First-principles data

| compound | symmetry | case | lab value | method | remark | result |
|---|---|---|---|---|---|---|
| tetragonal MnCuIn₂ | P4/mmm | - | - | HISS | doubtful: it relaxed to a cell whose proportions differ from the given one's by over 8% | isotropic aggregate VS 1.375 km/s; Debye characteristic temperature from elastic data 173.7 K |
| monoclinic BeZnCd₂SeTe₃ | Cm | - | - | HISS | - | polycrystalline P-wave velocity 3.804 km/s; isotropic aggregate VS 1.999 km/s; Debye characteristic temperature from elastic data 218.4 K |
| Fe3PbGe2 | P6/mmm | - | - | PBEsol | - | formation energy per atom -0.01 eV per atom |
| SrAg2GaSi | - | (100) film, about 9 Å thick (on the ordered crystal's own axes), with Pd for the outermost Ag | - | r²SCAN | - | near-Fermi-level density of states (DOS, window half-width ≈ 0.2 eV) 0.472 states/eV per atom |
| monoclinic NiWO₄ | P2/c | - | optical gap 3.0 eV (from a Tauc plot that assumes an indirect gap, at room temperature, by optical absorption, on a platelet of compacted powder) | GW (G₀W₀@r2SCAN) | not the ground state | calculated largest Eg near the Fermi energy 3.307 eV; calculated energy of the lowest unoccupied state relative to the highest occupied state 3.307 eV |
| orthorhombic GeS₂ | Fdd2 | (010) surface plane, 20.7 Å thick film | bulk GeS2 (phase not stated): band gap 3.4 eV | PBEsol | - | calculated band-gap energy 1.68 eV |
| half-Heusler TiPtGe | - | point defect Mg_Ge, substituted fraction x = 1/8 | - | HSE06 | - | calculated largest Eg near the Fermi energy 0.725 eV; calculated energy of the lowest unoccupied state relative to the highest occupied state 0.000 eV; M_tot per cell 2 μ_B; maximum spin magnetic moment on a single atom 0.670 μ_B |
| BaPd8P2 | C2/m | neutral Pd vacancy (site 3 of 4), 33-atom cell, from the pure elements | - | MACE-MPA-0 (machine-learned potential) | - | ΔEf 1.16 eV |
| monoclinic MgCu₅ | C2/m | (100) surface plane, 7.8 Å thick film | - | SG4 | - | electron work function 4.41 eV |
| Ba2GaAsP | Pmmn | - | - | SevenNet-0 (machine-learned potential) | - | formation energy per atom -0.95 eV per atom |
| hexagonal CaCu₂Zn₉ | P6/mmm | point defect Al_Zn (8-fold site), substituted fraction x = 1/27 | - | r²SCAN | - | near-Fermi-level density of states (DOS, window half-width ≈ 0.4 eV) 0.228 states/eV per atom |
| Ta2AuAl | I4/mmm | (100) surface, 5.8 Å film | - | r²SCAN | - | near-Fermi-level density of states (DOS, window half-width ≈ 0.2 eV) 0.793 states/eV per atom |
| Pt2Pd7 | P-62m | neutral Pt-on-Pd antisite (11-fold site), 27-atom cell | - | r2SCAN+SOC | - | near-Fermi-level density of states (DOS, window half-width ≈ 0.4 eV) 1.548 states/eV per atom |
| monoclinic Sc₃Se₂S₂ | C2/m | - | - | r²SCAN | - | near-Fermi-level density of states (DOS, window half-width ≈ 0.2 eV) 0.292 states/eV per atom |
| rhombohedral KB₂SbO₆ | R3̄ | neutral point defect Cuᵢ, pure-element reservoirs, 40-atom supercell | - | SevenNet-0 (machine-learned potential) | - | ΔEf 2.12 eV |
| monoclinic NbW₃S₈ | Pm | sheet, 1L | - | r2SCAN+D3(BJ) | - | energy of cleavage 0.49 J m⁻² |
| W2MoAl8 | C2/m | Hg substituting for Al (next to 7 Al and 5 W), 1 in 24 | - | r2SCAN+SOC | doubtful: it includes the strain energy of another functional's geometry | energy of substitution 2.06 eV |
| orthorhombic Hf₂TaNbGe₂ | Immm | - | - | r²SCAN | - | volume 18.2 A^3/atom |
| tetragonal La₄AgIn | P4/mmm | (110) surface plane, 8.3 Å thick film | - | r²SCAN | - | calculated band-gap energy 0.00 eV |
| tetragonal Zr₄CrZn₃ | P4/mmm | - | - | PBEsol | - | near-Fermi-level density of states (DOS, window half-width ≈ 0.2 eV) 0.758 states/eV per atom; Voigt–Reuss–Hill shear modulus 43.51 GPa; VRH-averaged elastic modulus E 116.7 GPa; stiffness matrix element C11 176.9 GPa; stiffness matrix element C12 98.32 GPa; stiffness matrix element C13 102.5 GPa |
| tetragonal RhCu₂In | I4̄m2 | neutral point defect V_Cu (site 2 of 2), 32-atom supercell | - | HSE06 | - | near-Fermi-level density of states (DOS, window half-width ≈ 0.4 eV) 0.268 states/eV per atom |
| MgZn5Ge3O12 | P1 | - | - | PBEsol | - | maximum zone-centre vibrational frequency of the computational cell 784.1 cm-1; alloy formation enthalpy from the R3̄ parent compounds Zn₂GeO₄ and Mg₂GeO₄ -1.056 meV atom⁻¹ |
| tetragonal ScCu₆Si₂ | P4/mmm | point defect Lu_Sc, substituted fraction x = 1/4 | - | PBEsol | - | near-Fermi-level density of states (DOS, window half-width ≈ 0.4 eV) 0.341 states/eV per atom |
| monoclinic Y₂Nb₁₆C₉ | C2/m | middle dopant pair | - | r²SCAN | doubtful | pair interaction energy E_int (negative values indicate attraction) -0.158 eV |
| monoclinic Li₃Tl₂Br₅ | C2/m | (010) surface plane, 6.3 Å thick film | - | r2SCAN+SOC | doubtful: it includes the strain energy of another functional's geometry | E_surf 0.23 J m⁻² |
| rhombohedral PdNi₂Ge₄ | R3̄m | point defect Cu_Ni, substituted fraction x = 1/8 | - | PBEsol | - | near-Fermi-level density of states (DOS, window half-width ≈ 0.4 eV) 0.360 states/eV per atom |
| tetragonal Ti₄Fe | I4/m | - | - | PBEsol | - | formation energy per atom -0.17 eV per atom |
| chalcopyrite AgAlSe₂ | - | point defect P_Al, substituted fraction x = 1/8 | - | PBEsol | - | energy of substitution 3.32 eV |
| cubic Rb₂AgRhCl₆ | Fm3̄m | - | - | HSE06 | - | calculated band-gap energy 2.16 eV |
| Cd2SnSi2O8 | C2/m | neutral Sn interstitial, 26-atom cell, from the pure elements | - | r²SCAN | doubtful: two programs disagree under PBEsol | ΔEf 0.27 eV |
| TaRhAl2 | P4/mmm | (110) surface, 12.4 Å film | - | HSEsol | - | electron work function 4.48 eV |
| Rb2NaIrCl6 | P-3m1 | - | - | PET-OMAD-S+D3(BJ) (machine-learned potential) | - | lowest ω_opt(Γ) (< 0 if imaginary) 54.67 cm-1 |